Calculated properties

## ZnIr2S4 (Pnma), interstitial hydrogen
the study of a defect (r2SCAN, against HSE06's band edges) results
formation energy of interstitial H⁺ at the valence-band top: 0.72 eV
defect's formation energy in mid-gap, under the growth that favours it: 1.30 eV

## Sc7PbB12Bi (P3m1)
r2SCAN+rVV10 results
remark: the magnetic order is undecided
largest atomic moment: 0.13 μB
magnetisation: 0.02 T
size of the spin polarisation at Fermi level: 1 %

## Mn2P (Pnma)
r2SCAN results
volume: 12.0 Å³/atom
measured: Mn2P (P-62m): volume = 12.26 Å³/atom (diffraction)

## LiMg2CdAlS5 (C2)
HSE06 results
theoretical least direct gap: 4.17 eV

## TbNiIn(10-11) (P-62m), no spin
r2SCAN results
surface energy: 1.33 J/m2

## Li2GaAlO4 (Imma), neutral O vacancy
r2SCAN results
change of the net moment by a vacancy: 0.00 μB

## CsCdIn2As3 (P4_2/mmc)
r2SCAN results
bulk modulus: 43 GPa

## Sr5Te2S3 (R-3m)
r2SCAN+rVV10 results
formation energy: -2.27 eV/atom

## AgPdF6 (P-1)
r2SCAN results
shear modulus: 15 GPa
Young's modulus: 40 GPa

## MgAlBO4 (Pnma)
r2SCAN results
density: 3.46 g/cm³
energy above competing phases: -12 meV/atom
cohesive energy: 6.29 eV/atom
measured: density = 3.48 g/cm³ (sinhalite, single crystal, natural gem, some iron)

## In2Ti2Nb2N3 (P-3m1)
r2SCAN results
bulk modulus: 179 GPa

## BiMg16As7N24 (Pm)
r2SCANh results
formation energy: -0.59 eV/atom

## Sb2Te (R-3m)
r2SCAN+rVV10 results
density: 6.24 g/cm³
energy above competing phases: 25 meV/atom
cohesive energy: 2.75 eV/atom
states at Fermi level: 0.06 per eV per atom

## Ba2CdTe3 (Pnma)
r2SCAN+rVV10 results
density: 5.70 g/cm³
energy above competing phases: -7 meV/atom
cohesive energy: 3.80 eV/atom

## CsScReIr4As2 (P4/mmm)
r2SCAN results
density: 11.70 g/cm³
energy above competing phases: 198 meV/atom
cohesive energy: 5.61 eV/atom
states at Fermi level: 0.40 per eV per atom

## RbHTe2O6F2 (P1)
HSE06 results
theoretical least direct gap: 4.61 eV
theoretical band gap with spin-orbit coupling: 4.41 eV

## LiCu5Pt6O12 (P2/m)
r2SCAN results
density: 9.98 g/cm³
energy above competing phases: 23 meV/atom
cohesive energy: 4.47 eV/atom
states at Fermi level: 0.35 per eV per atom

## Hf29TiO32N18 (Cm)
HSE06 results
theoretical least direct gap: 1.58 eV
theoretical band gap with spin-orbit coupling: 1.54 eV

## Be2SnSiAs4 (C2)
r2SCAN+rVV10 results
shear modulus: 54 GPa
Young's modulus: 132 GPa

## Co2Sn3 (C2/c)
r2SCAN results
density: 8.29 g/cm³
energy above competing phases: 138 meV/atom
cohesive energy: 3.71 eV/atom
states at Fermi level: 0.33 per eV per atom

## Sn7Ge24MoSbTe31(10-11) (R3m)
r2SCAN+rVV10 results
surface energy: 0.38 J/m2

## Ba3GaN3(111) (Cmcm)
r2SCAN results
surface energy: 0.49 J/m2

## Pa2SnO6 (P-1)
r2SCAN+rVV10 results
formation energy: -3.30 eV/atom

## gamma′-Co3Al
r2SCAN results
net magnetic moment: 1.14 μB/atom